Calculated properties

formula & symmetry & case & functional & remark & result & experiment \\
\hline
In2STe2 & Fdd2, #43 & neutral missing indium atom, supercell of 30 atoms & HSE06 hybrid DFT & - & mean radial shift ⟨Δr⟩ of the defect's first neighbours (negative if inward) 0.938 angstrom; largest displacement magnitude among host-lattice atoms 2.475 angstrom & - \\
rhombohedral chromium trichloride & - & nanosheet, 2-layer stack & HSE06 hybrid DFT & - & theoretical electronic band gap 3.93 eV & CrCl3 (2D monolayer of edge-sharing CrCl6 octahedra, R-3): band gap 2.68 eV (monolayer, film, 4.3 K, scanning tunnelling spectroscopy) \\
PdAuAg4(010) surface & C2/m, #12 & d_slab = 4.1 Å & HSE06 hybrid DFT & doubtful: it includes the strain energy of another functional's geometry & surface energy γ 0.99 J m⁻² & - \\
SrPd2Sb(100) surface & Pnma, #62 & d_slab = 3.9 Å & r2SCAN meta-GGA & - & surface energy γ 0.91 J m⁻² & - \\
Pt3Ga & I4/mcm & (101) surface, 9.0 Å film & TM & - & density of electronic states g(E) within roughly 0.2 eV on either side of the Fermi level 0.716 states/eV per atom & - \\
Pd2Ni3GeSi3(010) surface & Amm2, #38 & d_slab = 16.1 Å & HSEsol & doubtful: it includes the strain energy of another functional's geometry & surface energy γ 1.85 J m⁻² & - \\
SrYIr4 & F-43m, #216 & strontium-site lanthanum, site fraction 1/4 & HSE06 hybrid DFT & - & energy of substitution -1.54 eV & - \\
CaYRh2 & P4/mmm, #123 & - & GGA-PBEsol & - & density of electronic states g(E) within roughly 0.2 eV on either side of the Fermi level 0.373 states/eV per atom; Fermi-surface average of v_F 7.551 10⁵ m/s; Voigt–Reuss–Hill shear modulus 37.78 GPa; Young's modulus (Voigt–Reuss–Hill average) 99.70 GPa; elastic modulus C11 147.5 GPa; elastic modulus C12 71.86 GPa & - \\